Simulation summary

rutile TiO$_{2}$ [#136] was studied in PBE (remark: doubtful: it includes the strain energy of another functional's geometry), where its E$_{form}$ equals -2.99 eV per atom. As measured, it has a formation enthalpy of -943.9 kJ/mol (298 K, CODATA review of thermochemical data). Ge2Sb2Se2Te3 [Cm] was studied in LDA (remark: doubtful: it includes the strain energy of another functional's geometry), where its E$_{form}$ equals -0.08 eV per atom. Within SevenNet-l3i5 (machine-learned potential), Al2 Bi1 La1 O6 [#132] is found to have a mean atomic volume of 11.1 Å3/atom. rhombohedral LaGaO$_{3}$ [#167] (in the unit cell of GdGaO$_{3}$) was studied in MACE-MPA-0 (machine-learned potential) (remark: without LO-TO splitting), where its maximum zone-center phonon frequency (no LO-TO splitting) equals 714 cm-1. ZnFeNiO4 [Imma] (+1% biaxial strain in the (100) plane) was studied in HSEsol, where its magnetic moment per atom equals 0.00 μB per atom. Hf1 N4 Zr3 [#12] (under uniaxial strain of +2.4% in the [100] direction) was studied in PBEsol, where its lattice parameter a equals 13.96 angstrom, its b-axis lattice constant equals 3.281 angstrom, its c equals 10.55 angstrom, its crystallographic density D$_{x}$ equals 8.928 g/cm³, its average nearest-neighbor distance equals 2.253 angstrom and its smallest first-neighbour distance of hafnium equals 2.229 angstrom. In2 Se1 Te1 [#160] was studied in optB88-vdW, where its lowest optical phonon frequency at Γ (imaginary shown as negative) equals 34.76 cm-1. Cd1 Hg1 Se2 [#115] was studied in MACE-MPA-0 (machine-learned potential), where its K$_{0}$ equals 39 GPa. antifluorite K$_{2}$Se [#225] was studied in PET-MAD-S 1.6 (machine-learned potential), where its mean atomic volume equals 37.5 Å3/atom. Experiment gives it a volume of 37.69 Å³/atom (diffraction). Within PBE, Se2 Sn1 Zn1 [#156] is found to have an average electron effective mass of 0.37 mₑ. Ba1 O6 Pb1 Zr2 [#123] (under uniaxial strain of -1.6% in the [001] direction) was studied in PBEsol, where its mean atomic volume equals 14.3 Å3/atom. Pb1 Pt1 Se1 Te1 [#123] was studied in PET-OMAD-S (machine-learned potential), where its Hill shear modulus equals 25.54 GPa, its Hill-averaged Young's modulus equals 69.51 GPa, its elastic constant C$_{11}$ equals 136.3 GPa, its elastic constant C$_{12}$ equals 109.7 GPa, its elastic constant C$_{13}$ equals 20.22 GPa and its elastic constant C$_{33}$ equals 180.0 GPa. HfGeO4 [Cmmm] was studied in r²SCAN+D3(BJ), where its E$_{form}$ equals -2.75 eV per atom. Within GFN1-xTB (tight binding), wurtzite GaAs [#186] is found to have an elastic constant C$_{44}$ of 22.57 GPa, a polycrystalline Poisson's ratio ν (Hill average) of 0.274, a Vickers hardness (empirical model) of 4.365 GPa, a longitudinal sound speed in the polycrystalline material of 4.316 km s⁻¹, a polycrystalline transverse sound velocity of 2.407 km s⁻¹ and a Debye temperature Θ$_{D}$ from the average sound velocity of 276.4 K. In experiments on GaAs (F-43m), the Poisson's ratio is 0.24, the longitudinal speed of sound is 5.12 km/s and the transverse speed of sound is 3.35 km/s (300 K). In experiments on GaAs (phase not stated), the Knoop hardness is 750 kgf/mm², or 7.35 GPa (single crystal, 25 g indentation load). In experiments on GaAs (zincblende, F-43m), the Debye temperature is 355 K. Within PBEsol, Co2 Ir1 Rh1 [#8] (under uniaxial strain of +2% in the [010] direction) is found to have an electronic DOS in a window of about ±0.2 eV centered on the Fermi energy of 1.441 states/eV per atom, a ⟨v$_{F}$⟩ of 3.040 10⁵ m/s, a near-E$_{F}$ spin polarization of -7.30 %, a maximum site-projected spin moment of 1.260 Bohr magnetons, a strain-induced change in total energy of 5.644 meV per atom and a uniaxial stress (tension positive) of 7.328 GPa. Within GW (G₀W₀@PBEsol), K2IBr [P4/mmm] is found to have a calculated minimum direct band gap of 5.398 eV. Within PBEsol, O3 Si1 Zr2 [#187] is found to have a mean atomic volume of 12.9 Å3/atom. Within PET-OMat-S (machine-learned potential), InBAsSb [Pmm2] (remark: doubtful: it relaxed to a cell whose proportions differ from the given one's by over 8%) is found to have a K$_{0}$ of 59 GPa. Within HSE06, Mn1 P1 S3 [#12] (biaxial ε$_{∥}$ = +0.8%, (001) plane) is found to have a calculated minimum direct band gap of 2.875 eV and a maximum site-projected spin moment of 4.452 Bohr magnetons. Experimentally, unstrained Mn1 P1 S3 (C2/m) has a band gap of 3.0 eV and an ordered moment of 4.43 μB (for Mn, by neutron diffraction). O6 Sn1 Sr2 Ti1 [#123] was studied in PBEsol+U, where its calculated band-gap energy equals 2.30 eV. Within PW91, Cd3 Hg2 Te7 Zn2 [#160] (biaxial ε$_{∥}$ = +2.25%, (0001) plane) is found to have a strain-induced change in total energy of 7.490 meV per atom and an average in-plane stress (σ$_{xx}$ + σ$_{yy}$)/2 (tensile > 0) of 1.538 GPa. Within r2SCAN, Ag1 Au3 Pd1 [#156] is found to have an E$_{form}$ of 0.10 eV per atom. Al2PSb [P4/mmm] was studied in PBEsol, where its E$_{form}$ equals -0.02 eV per atom. Within PBE, Hf1 N2 W1 [#187] is found to have a mean atomic volume of 11.1 Å3/atom. Within PBEsol, Hg1 S1 [#152] is found to have a mean atomic volume of 20.6 Å3/atom. As measured, Hg1 S1 (P3121) has a volume of 23.55 Å³/atom (diffraction). S3 Se1 Zn4 [#156] (under uniaxial strain of +2% in the [11-20] direction) was studied in PBEsol, where its calculated band-gap energy equals 1.47 eV. A sheet of Bi2 In1 Sb1 Te6 was studied in r2SCAN (remark: doubtful), where its hole effective mass (harmonic mean over directions) equals 0.356 mₑ. dhcp Co was studied in PBE, where its magnetic moment per atom equals 1.64 μB per atom. In experiments on Co (fcc, Fm-3m), the saturation moment per atom is 1.75 μB. Within PET-OMAD-S (machine-learned potential), As4 Ga3 In2 N1 [#160] (remark: without LO-TO splitting) is found to have a maximum zone-center phonon frequency (no LO-TO splitting) of 570 cm-1. CaCl2-type CaBr$_{2}$ (biaxial ε$_{∥}$ = +1.2%, (100) plane) was studied in B3LYP, where its calculated band-gap energy equals 6.23 eV. Within optB88-vdW, Al1 Cu6 Pb1 [#25] is found to have an electronic DOS in a window of about ±0.2 eV centered on the Fermi energy of 0.294 states/eV per atom. PdNi3Ge2Si2 [Pm] was studied in r2SCAN, where its electronic DOS in a window of about ±0.2 eV centered on the Fermi energy equals 0.274 states/eV per atom.